DFT results

Co2Ge (space group Pnma) by DFT (r2SCAN) => bulk modulus B 201 GPa
tetragonal double perovskite Sr2GaSbO6 by hybrid DFT (HSE06) => calculated Eg (direct) 3.24 eV, calculated band-gap energy (incl. SOC) 3.23 eV [experimental value: band gap = 3.52 eV (powder, 295 K, diffuse reflectance)]
epsilon-silver vanadium oxide (space group C2/m, #12) by hybrid DFT (HSE06) => minimum direct CB1–CB2 splitting near the CBM (HSE06, up to 5 eV) 1.14 eV
polonium dioxide (PoO2) (space group Pbca, #61), (111) slab by DFT (r2SCAN) => surface energy γ 0.47 J m-2